Simulation summary

Sn$_3$(PO$_4$)F$_3$ [R3, #146] | r²SCAN | volume: 17.4 Å³/atom [lab value: volume 17.34 Å³/atom (diffraction)]
AgGaTeSe [I212121] | r2SCAN+rVV10 | volume: 27.2 Å³/atom
LiMgAsO4 [Pnma] | r²SCAN | volume: 10.8 Å³/atom
double perovskite Cs$_2$KScCl$_6$ | r2SCAN+rVV10 | volume: 31.5 Å³/atom
ZnMnGeO$_4$ [Pnma, #62] | r2SCAN+U | volume: 11.8 Å³/atom
AuO [C2/c, #15] | r²SCAN | volume: 16.0 Å³/atom
AgGaSe$_2$ (AGSe) [P$\bar{4}$m2, #115] | r2SCAN+rVV10 | volume: 24.4 Å³/atom [lab value: AgGaSe2 (I-42d): volume 24.26 Å³/atom (diffraction)]
CsAlF4 [P-62m] | r²SCAN | volume: 16.0 Å³/atom [lab value: volume 16.12 Å³/atom (diffraction)]
Ba$_3$Sc$_2$O$_7$ [I4/mmm, #139] | r²SCAN | volume: 15.8 Å³/atom
Cs2NaVCl6 [Fm-3m] | r2SCAN+U+rVV10 | volume: 27.0 Å³/atom [lab value: volume 27.72 Å³/atom (296 K, diffraction)]
RbBS$_2$ [R$\bar{3}$c, #167] | r2SCAN+rVV10 | volume: 26.5 Å³/atom [lab value: volume 26.48 Å³/atom (diffraction)]
KGdPdO$_3$ [C2/m, #12] | r²SCAN | volume: 15.1 Å³/atom [lab value: volume 15.04 Å³/atom (294 K, diffraction)]
In2Se5 [C2/m] | r2SCAN+rVV10 | volume: 27.2 Å³/atom
CaZnSiO$_4$·H$_2$O [Cc, #9] | r²SCAN | volume: 10.7 Å³/atom [lab value: volume 10.78 Å³/atom (diffraction)]
Rb$_2$CaH$_4$ [I4/mmm, #139] | r²SCAN | volume: 21.2 Å³/atom [lab value: volume 21.57 Å³/atom (diffraction)]
BaLaCuTe2S [Cmcm] | r2SCAN+rVV10 | volume: 29.5 Å³/atom
Pr$_3$SbO$_7$ [Cmcm, #63] | r²SCAN | volume: 14.7 Å³/atom
CsNa2BO3 [Pmmn] | r²SCAN | volume: 14.4 Å³/atom [lab value: volume 14.52 Å³/atom (diffraction)]
MnAs$_2$O$_6$ [P$\bar{3}$1m, #162] | r2SCAN+U | volume: 10.5 Å³/atom
Cu$_2$MgSnSe$_4$ (copper magnesium tin selenide) [P$\bar{4}$2m, #111] | r²SCAN | volume: 24.0 Å³/atom
Sr$_2$TaO$_3$N [Immm, #71] | r²SCAN | volume: 14.7 Å³/atom
Ba6Mg7H26 [Immm] | r²SCAN | volume: 13.1 Å³/atom
Cs$_2$CdBr$_4$ (cesium tetrabromocadmate) [Pnma, #62] | r2SCAN+rVV10 | volume: 39.3 Å³/atom [lab value: volume 40.60 Å³/atom (diffraction)]
RuBr$_3$ (ruthenium(III) bromide) [P6$_3$/mcm, #193] | r2SCAN+rVV10 | volume: 26.0 Å³/atom [lab value: volume 26.69 Å³/atom (293 K, diffraction)]
Bi$_2$OSe$_2$ [P4/nmm, #129] | r2SCAN+rVV10 | volume: 23.9 Å³/atom
Cu$_3$NbSeS$_3$ [R3m, #160] | r²SCAN | volume: 21.1 Å³/atom
YCr(BO$_3$)$_2$ [R$\bar{3}$, #148] | r2SCAN+U | volume: 10.2 Å³/atom
InSeS [P2$_1$/c, #14] | r2SCAN+rVV10 | volume: 25.8 Å³/atom
GaOF [P4$_1$2$_1$2, #92] | r²SCAN | volume: 11.2 Å³/atom
Ag2SO3 [P21/c] | r²SCAN | volume: 14.7 Å³/atom [lab value: volume 14.69 Å³/atom (diffraction)]
Ho$_5$Re$_2$O$_{12}$ [C2/m, #12] | r²SCAN | volume: 12.9 Å³/atom [lab value: volume 13.07 Å³/atom (diffraction)]
Rb$_2$PtTe$_2$ [Immm, #71] | r2SCAN+rVV10 | volume: 34.3 Å³/atom